DFT results

r2SCAN gives tetragonal Bi2Th (space group P4/nmm) (at 1 GPa) a cell volume per atom of 31.8 Å^3/atom. Experiment gives Bi2Th (P4/nmm) at ambient pressure a volume of 31.27 Å³/atom (diffraction).

LDA gives In2Ga2Sb3F3 (space group R3) a ΔHf of -0.91 eV/atom.

PBE predicts that tetragonal Co9HoSi2 (space group I41/amd) has a cell volume per atom of 12.1 Å^3/atom.

PET-OMat-S (machine-learned potential) gives orthorhombic PdFeTi (space group Imma) a bulk modulus of 149 GPa.